Calculations on cubic Au (Im-3m, cubic) with vdW-DF3-opt2 yield an atomic volume of 17.6 Å³/atom. As measured, Au (Fm-3m) has a volume of 16.88 Å³/atom (293 K, diffraction).

Calculations on orthorhombic Cu2O3 (Fdd2, orthorhombic) with HSE06 yield an atomic volume of 10.0 Å³/atom.